Simulation summary

Heusler Co2TaGa by r²SCAN -> maximum local magnetic moment 1.16 μB, volume magnetization μ0M 0.45 T, magnitude of the spin polarisation P at the Fermi energy 100 %, E(lowest non-FM order) − E(FM) 130 meV per magnetic atom
Sc2CuSi2 (C2/m) by r²SCAN -> V/N 16.5 A^3/atom
MgCl6 (P-1) by derived from G0W0@HSE06 -> G0W0 correction to the HSE06 band gap 2.23 eV
MnTi2S6 (C2/m) by r²SCAN -> bulk elastic modulus 27 GPa
YPd2Al (P63/mmc) by r²SCAN -> V/N 18.8 A^3/atom
Ni7O8 (Fm-3m) by r²SCAN -> maximum local magnetic moment 1.57 μB, volume magnetization μ0M 0.00 T, E(lowest non-FM order) − E(FM) -168 meV per magnetic atom
NaSbF6 (Fm-3m) by AFQMC on the volume (with the RPA's size correction) -> B0 (AFQMC) 31 GPa, volume from auxiliary-field quantum Monte Carlo 17.72 A^3/atom, AFQMC volume correction -1.4 %; vs experiment: volume 17.13 Å³/atom (diffraction)
NiZnAl4 (I41/amd) by r²SCAN -> modulus of rigidity 57 GPa, E-modulus 144 GPa
Zr3Co8In (P3m1) by the RPA on the volume (on r²SCAN's orbitals) -> equilibrium volume V0 within the random phase approximation (RPA) 13.93 A^3/atom
SbSiTe3 (R-3) by r²SCAN+D4 -> V/N 32.8 A^3/atom
SrMgF4 (C2/c) by r²SCAN -> ΔEf -3.99 eV per atom
SiNCl (Pca21) by diffusion Monte Carlo on cohesion (with LDA's fixed nodes, against r²SCAN) -> diffusion Monte Carlo correction to the cohesive energy 0.06 eV per atom